C7H4Br2O (P21/m) was studied in r2SCAN+rVV10, where its ΔHf equals -0.08 eV/atom.
Pt5Zn (P4/mmm) was studied in HSEsol, where its frequency of the lowest Γ-point optical mode (negative values denote imaginary frequencies) equals 49.97 1/cm.
Within r2SCAN meta-GGA, half-Heusler DyNiSb is found to have a DOS within ~0.2 eV of EF of 2.576 states/eV per atom, a Fermi-surface average of vF of 0.378 10⁵ m/s, a spin polarization P close to the Fermi level of -97.16 % and a max. atomic spin moment ms of 4.795 Bohr magnetons.
Pb6SiO8 (F-43m) (at the lattice parameters of Sn6SiO8) was studied in HSE06 hybrid DFT, where its theoretical energy gap equals 2.84 eV.
K2PbCd2Te4 (C2/m) was studied in MS2, where its theoretical smallest valence-to-conduction band gap at the same k-point equals 1.552 eV.
Ba6SbP5 (P31m) was studied in PET-OMat-S (machine-learned potential), where its ΔHf equals -0.99 eV/atom.
Within r2SCAN meta-GGA, Rb2SnH5F (I4mm) is found to have an absorption edge at α = 10 μm⁻¹ of 4.984 eV, an optical reflectivity at a wavelength of 589 nm of 7.303 %, a refractive index at 589 nm of 1.741, a 589 nm extinction coefficient of 0.000, a refractive index at 193 nm of 2.248 and a 193 nm extinction coefficient of 0.800.
AIS (R-3m) (under 16 GPa) was studied in DFT (PBEsol), where its volume equals 16.7 Å^3/atom. Experiment gives AgInS2 (R-3m) at ambient pressure a volume of 19.76 Å³/atom (diffraction).
WPd2Se6 (C2/m) was studied in PBEsol+DMFT, where its largest local d moment surviving at long times in the paramagnet equals 0.059 Bohr magnetons, its largest unscreened (instantaneous) d-shell local moment equals 0.946 Bohr magnetons and its quasiparticle mass renormalization equals 1.030.
Within DFT (PBEsol), HfV2SiC4 (P3m1) is found to have a volume of 11.8 Å^3/atom.
FeTi2S4 (Fd-3m) (under 4 GPa) was studied in WC, where its net spin moment equals 0.00 μB per atom.
NaRhSe2 (R-3m) was studied in DFT (PBEsol), where its volume equals 20.1 Å^3/atom.